Simulation summary

With r²SCAN, we obtain for monoclinic PdTeSe (space group C2/m, #12) (under uniaxial strain of +1.5% in the [010] direction) a DOS near E_F (about ±0.2 eV) of 0.432 states/eV per atom. Calculations on trigonal copper iron selenide (CuFeSe₂) (space group P3m1, #156) ((0001) in-plane biaxial strain of -1.5%) with GGA-PBE yield a DOS near E_F (about ±0.2 eV) of 1.010 states/eV per atom, a Fermi velocity averaged over the Fermi surface of 2.108 10⁵ m/s, a spin polarisation near the Fermi level of -32.58 %, a maximum atom-resolved spin moment of 3.088 Bohr magnetons, a strain energy of 2.195 meV/atom and a mean biaxial stress (tension positive) of -1.074 GPa. With WC, we obtain for Heusler CuRh₂Sn (space group Fm-3m, #225) a DOS near E_F (about ±0.2 eV) of 0.404 states/eV per atom and a Fermi velocity averaged over the Fermi surface of 5.038 10⁵ m/s. Calculations on orthorhombic KLaSi₄ (space group Pmmm, #47) with GGA-PBE yield a DOS near E_F (about ±0.2 eV) of 0.465 states/eV per atom. Calculations on trigonal NbW₃CN₃ (space group P3m1, #156) (constrained to the VW₃CN₃ lattice) with WC yield a DOS near E_F (about ±0.2 eV) of 0.356 states/eV per atom. Calculations on trigonal PbVCSn (space group P3m1, #156) (constrained to the PbSiCSn lattice) with PW91 yield a DOS near E_F (about ±0.2 eV) of 0.775 states/eV per atom and a Fermi velocity averaged over the Fermi surface of 2.729 10⁵ m/s. With rSCAN, we obtain for C40 niobium disilicide (space group P6₄22, #181) a DOS near E_F (about ±0.2 eV) of 0.353 states/eV per atom. Calculations on tetragonal LiCdH₂ (space group P4/mmm, #123) (P = 10 GPa) with r2SCAN+D3(BJ) yield a DOS near E_F (about ±0.2 eV) of 0.142 states/eV per atom. Calculations on tetragonal Pb₂BiTaO₆ (space group P4/mmm, #123) with SCAN yield a DOS near E_F (about ±0.2 eV) of 0.206 states/eV per atom. Calculations on ZrTi3Si4 (space group Pmm2) with GGA-PBE yield a DOS near E_F (about ±0.2 eV) of 0.472 states/eV per atom. Calculations on rhombohedral TiWNi₃Al₃ (space group R3m, #160) (shear strain of +3.6% between the [11-20] and [0001] directions) with GGA-PBEsol yield a DOS near E_F (about ±0.2 eV) of 0.471 states/eV per atom, a strain energy of 2.661 meV/atom and a shear stress of 1.801 GPa. Calculations on Nb2W2Mo (space group C2/m) (-2% biaxial strain in the (001) plane) with GGA-PBEsol yield a DOS near E_F (about ±0.2 eV) of 0.502 states/eV per atom, a strain energy of 13.95 meV/atom and a mean biaxial stress (tension positive) of -7.035 GPa. With LDA (VWN), we obtain for L1₁-ordered PtCu (under uniaxial strain of -2% in the [0001] direction) a DOS near E_F (about ±0.2 eV) of 0.463 states/eV per atom and a Fermi velocity averaged over the Fermi surface of 6.892 10⁵ m/s. Calculations on a 2D form of MoReSe₄ (+2.25% uniaxial strain along the shortest lattice vector) with WC yield a DOS near E_F (about ±0.2 eV) of 0.564 states/eV per atom. Measurements on unstrained TiCo2Al (Fm-3m) find an ordered moment of 0.35 μB (for Co). With r²SCAN, we obtain for tetragonal TiCo₂Al (space group P4/mmm, #123) (under uniaxial strain of -1.5% in the [001] direction) a DOS near E_F (about ±0.2 eV) of 0.295 states/eV per atom, a Fermi velocity averaged over the Fermi surface of 4.449 10⁵ m/s, a spin polarisation near the Fermi level of 93.07 %, a maximum atom-resolved spin moment of 0.858 Bohr magnetons, a strain energy of 1.758 meV/atom and a tension-positive uniaxial stress of -3.284 GPa. With r²SCAN, we obtain for tetragonal NaPb₃ (space group P4/mmm, #123) ((110) in-plane biaxial strain of -1.5%) (remark: doubtful) a DOS near E_F (about ±0.2 eV) of 0.484 states/eV per atom, a Fermi velocity averaged over the Fermi surface of 5.902 10⁵ m/s and a strain energy of 1.314 meV/atom.